{"formula": "Bi2RuFeO6", "sg": "R3", "case": "+2.4% biaxial strain in the (0001) plane", "xc": "PBE", "remark": "not the ground state; doubtful", "spin polarization near E_F [%]": 30.39}
{"formula": "Rb2CrF6", "sg": "Fm-3m", "case": "+2% biaxial strain in the (001) plane", "xc": "PBE", "spin polarization near E_F [%]": 100, "largest single-site spin moment (m_max) [Bohr magnetons]": 1.879, "strain energy [meV atom⁻¹]": 1.277, "average in-plane stress (σ_xx + σ_yy)/2 (tensile > 0) [GPa]": 0.531}
{"formula": "La2FeAlO6", "sg": "P4/mmm", "xc": "LDA", "remark": "doubtful", "spin polarization near E_F [%]": -77.62}
{"formula": "CrCoBr4", "sg": "Cmmm", "xc": "PBEsol", "spin polarization near E_F [%]": 99.98, "largest single-site spin moment (m_max) [Bohr magnetons]": 3.112}
{"formula": "HFeO2", "sg": "Cmcm", "xc": "PBEsol", "remark": "not the ground state", "spin polarization near E_F [%]": -17.51, "largest single-site spin moment (m_max) [Bohr magnetons]": 3.266, "measured": "HFeO2 (α (goethite), Pnma): ordered moment 4 μB (for Fe)"}
{"formula": "MoReTe4", "sg": "P-6m2", "xc": "rVV10", "spin polarization near E_F [%]": 20.08}
{"formula": "brucite-type H2CoO2", "xc": "LDA", "spin polarization near E_F [%]": -100, "largest single-site spin moment (m_max) [Bohr magnetons]": 2.523}
{"formula": "cubic perovskite BaRuO3", "case": "+2% uniaxial strain along [111], other dimensions held", "xc": "revPBE", "spin polarization near E_F [%]": -2.97}
{"formula": "CePtSi2", "sg": "Cmcm", "case": "-1% biaxial strain in the (100) plane", "xc": "PBE", "spin polarization near E_F [%]": 48.49, "largest single-site spin moment (m_max) [Bohr magnetons]": 0.292, "strain energy [meV atom⁻¹]": 2.621, "average in-plane stress (σ_xx + σ_yy)/2 (tensile > 0) [GPa]": -2.308, "measured": "unstrained CePtSi2 (CeNiGe2-type orthorhombic, Cmcm): ordered moment 0.45 μB (powder, for Ce, 0.3 K, neutron diffraction)"}
{"formula": "Ta2Co12P7", "sg": "P-6", "xc": "PBEsol", "remark": "doubtful: the average over energy may be far from the value at the Fermi level itself, and can even change the other way", "spin polarization near E_F [%]": -14.30}
{"formula": "Mn3InN", "sg": "Pm-3m", "xc": "PBE", "spin polarization near E_F [%]": -33.36, "largest single-site spin moment (m_max) [Bohr magnetons]": 1.225}
{"formula": "VHfCN", "sg": "P4/mmm", "xc": "RPBE", "remark": "doubtful", "spin polarization near E_F [%]": 15.02, "largest single-site spin moment (m_max) [Bohr magnetons]": 0.251}
{"formula": "Hf2ZrV2Se10", "sg": "R3m", "xc": "PBEsol", "spin polarization near E_F [%]": 41.81, "largest single-site spin moment (m_max) [Bohr magnetons]": 1.777}
{"formula": "CrNb3S6", "sg": "P6_322", "case": "+0.5% biaxial strain in the (10-10) plane", "xc": "PBEsol", "spin polarization near E_F [%]": 51.75, "largest single-site spin moment (m_max) [Bohr magnetons]": 2.484, "average in-plane stress (σ_xx + σ_yy)/2 (tensile > 0) [GPa]": 0.994}
{"formula": "Ba2CoMoO6", "sg": "Fm-3m", "xc": "SCAN", "spin polarization near E_F [%]": -100, "largest single-site spin moment (m_max) [Bohr magnetons]": 2.698, "measured": "ordered moment 2 μB (for Co, 4 K, neutron diffraction)"}
{"formula": "LiCo6B4", "sg": "P-6m2", "xc": "WC", "spin polarization near E_F [%]": -1.18, "largest single-site spin moment (m_max) [Bohr magnetons]": 0.285}
{"formula": "MnFePtCo", "sg": "P4mm", "xc": "PBE", "remark": "doubtful", "spin polarization near E_F [%]": -47.40}
{"formula": "VTe2", "case": "2D form, +3% biaxial strain in its plane", "xc": "PBEsol", "spin polarization near E_F [%]": -3.07, "largest single-site spin moment (m_max) [Bohr magnetons]": 0.853, "avg. in-plane σ_2D (tension > 0) [N/m]": 1.775}
{"formula": "MnMoN2", "sg": "P63/mmc", "xc": "revPBE", "remark": "doubtful", "spin polarization near E_F [%]": -11.83}
{"formula": "Li2ErIn", "sg": "Fm-3m", "xc": "PBE", "spin polarization near E_F [%]": -78.04, "largest single-site spin moment (m_max) [Bohr magnetons]": 2.479}
{"formula": "MnPtSb", "sg": "P4/nmm", "xc": "PBEsol", "spin polarization near E_F [%]": 22.52, "largest single-site spin moment (m_max) [Bohr magnetons]": 3.639, "ΔE vs. F-43m order [meV atom⁻¹]": 243.9, "measured": "MnPtSb (F-43m): ordered moment 4.02 μB (for Mn, XMCD sum rules)"}
{"formula": "GdRu2Ge2", "sg": "I4/mmm", "xc": "r2SCAN", "remark": "doubtful", "spin polarization near E_F [%]": -4.65}
{"formula": "MoCoIr", "sg": "Imma", "xc": "vdW-DF-cx", "remark": "doubtful: the smearing may have much effect on the result", "spin polarization near E_F [%]": -25.96, "largest single-site spin moment (m_max) [Bohr magnetons]": 0.727}
{"formula": "LiMg2Mn3O8", "sg": "R3m", "case": "-1.2% biaxial strain in the (0001) plane", "xc": "PBEsol", "remark": "doubtful: the average over energy may be far from the value at the Fermi level itself, and can even change the other way", "spin polarization near E_F [%]": -91.71}